DFT results

| Compound | Space group | Case | expt. | Functional | Remark | Result |
|---|---|---|---|---|---|---|
| KGeO6I | P312 | (11-20) surface plane, 5.0 Å film | - | TM | - | electron affinity 4.3 eV |
| Ti4C2GeSn | P-6m2 | (11-20) surface, 7.8 Å film | - | PET-OMat-S (machine-learned potential) | - | surface energy 2.0 J/m² |
| K2VBr6 | - | (111) film, about 12 Å thick (on the ordered crystal's own axes), with Rb for the outermost K | - | HSE06 | - | largest spin moment on one atom 1.063 μB |
| aluminium nitride | Fm-3m | - | AlN (P63mc): volume 10.43 Å³/atom (diffraction) | rSCAN | - | volume 8 Å³ per atom |
| Ti4Pd | I4/mmm | (101) surface, 9.1 Å film | - | r2SCAN | - | work function 3.3 eV |
| MoAl4 | Cm | Ga substituting for Al (site 6 of 7), 1 in 24 | - | r2SCAN | - | density of states within about 0.4 eV of the Fermi level 0.337 states/eV per atom |
| SrGeOSe2 | P212121 | (100) surface plane, 4.6 Å film | - | r2SCAN | - | ionization potential 5.7 eV |
| CaCu2Al | - | (11-20) thin film, about 10 Å thick, with Si for the outermost Al | - | SCAN+rVV10 | - | density of states within about 0.2 eV of the Fermi level 0.433 states/eV per atom |
| AlB2-type MnB2 | P6/mmm | Cd substituting for Mn, 1 in 8 | - | rVV10 | doubtful: it includes the strain energy of another functional's geometry | substitution energy 5.5 eV |
| Mo2S2SeTe | P-6m2 | neutral Te on the S site (site 1 of 2), 36-atom cell | - | HSE06+D3(BJ) | - | computed widest gap near the Fermi level 0.253 eV; computed gap between filled and empty levels 0.253 eV |
| ZrIrP | Pnma | (100) surface plane, 6.5 Å film | - | PBEsol | - | work function 4.6 eV |
| Zn2SiF8 | C2/m | (001) surface, 8.5 Å film | - | HSE06 | - | ionization potential 10.1 eV |
| RbTlIn2I4 | P2/m | - | - | PBEsol0+SOC | - | computed band gap 2.7 eV |
| Pb3SeTe2 | Pmmn | (100) surface, 4.5 Å film | - | HSE03 | - | computed band gap 1.4 eV |
| Li2ZnGeS4 | C2 | - | Li2ZnGeS4 (α, orthorhombic): band gap 4.07 eV | DD-RSH-CAM | - | computed band gap 4.6 eV |
| Y5Rh2Pd | Fmmm | neutral Pd vacancy, 32-atom cell | - | MVS | - | density of states within about 0.4 eV of the Fermi level 0.813 states/eV per atom |
| titanium(II) telluride | I41md | neutral N interstitial, 36-atom cell, Ti-rich | - | HSE06 | doubtful: it includes the strain energy of another functional's geometry | formation energy -0.4 eV |
| SrBi2ZrO6 | R3 | Sn dopant on a Bi site (site 2 of 2), 1 in 8 | - | N12 | - | net spin moment of the cell 0.999 μB; largest spin moment on one atom 0.276 μB |
| CeCrS3 | Pnma | (010) surface plane, 5.6 Å film | - | PBEsol | - | largest spin moment on one atom 2.795 μB; density of states within about 0.2 eV of the Fermi level 1.408 states/eV per atom; spin polarisation near the Fermi level 90.36 % |
| SnBi3AsS7 | Cm | - | - | PET-MAD-S 1.6 (machine-learned potential) | - | volume 26 Å³ per atom |
| RbSO2H | C2/m | Ba dopant on a Rb site (5-fold site), 1 in 8 | - | PBEsol | - | net spin moment of the cell 1 μB; largest spin moment on one atom 0.282 μB |
| Ca2Ni3CuSi2 | P3m1 | (11-20) surface plane, 9.9 Å film | - | PBEsol | - | work function 4.0 eV |
| Pb4SnS3Se2 | Cm | Bi dopant on a Se site (next to 6 Pb), 1 in 6 | - | r2SCAN | - | lattice constant a 14.12 Å; lattice constant b 4.302 Å; lattice constant c 10.55 Å; mean distance from the doped site to its 6 nearest neighbours 3.141 Å; change in volume per atom 0.896 % |
| Ga5AlNP5 | Pm | In dopant on a Ga site (site 4 of 5), 1 in 10 | - | SOGGA | doubtful: it includes the strain energy of another functional's geometry | substitution energy 0.6 eV |
| NbCrW2Os12 | P3m1 | - | - | PBEsol | - | density of states within about 0.4 eV of the Fermi level 0.848 states/eV per atom; energy of mixing from NbWOs6 and CrWOs6 in the P-3m1 structure 8.709 meV/atom |
| VPdNi4 | F-43m | neutral V vacancy, 24-atom cell | - | r2SCAN | - | density of states within about 0.4 eV of the Fermi level 1.204 states/eV per atom |
| BiSb2GaTe6 | P1 | sheet, 2 layers | - | LDA | - | ionization potential 5.3 eV |
| Fe5B2Si | Fmmm | Al dopant on a Si site, 1 in 4 | - | r2SCAN | doubtful: it includes the strain energy of another functional's geometry | substitution energy 0.8 eV |
| Zn2Al2InMnS8 | C2/m | - | - | PBEsol | - | density of states within about 0.4 eV of the Fermi level 0.224 states/eV per atom; spin polarisation near the Fermi level 7.34 %; largest spin moment on one atom 3.465 μB; energy of mixing from Zn2In3MnS8 and Zn2Al3MnS8 in the R-3m structure 13.28 meV/atom |
| Cr3Si-type V3Pt | - | Bi dopant on a vanadium site, 1 in 24 | - | PBEsol | - | substitution energy 2.3 eV |
| Zr3AlSe | Cmcm | - | - | r2SCAN+SOC | - | formation energy -0.8 eV per atom |
| LaCoC | P21/c | (001) surface, 11.1 Å film | - | PBEsol+DMFT | - | largest lasting moment of a d shell in the paramagnet 0.256 μB; largest instantaneous moment of a d shell 1.460 μB; mass enhancement of the quasiparticles 1.177 |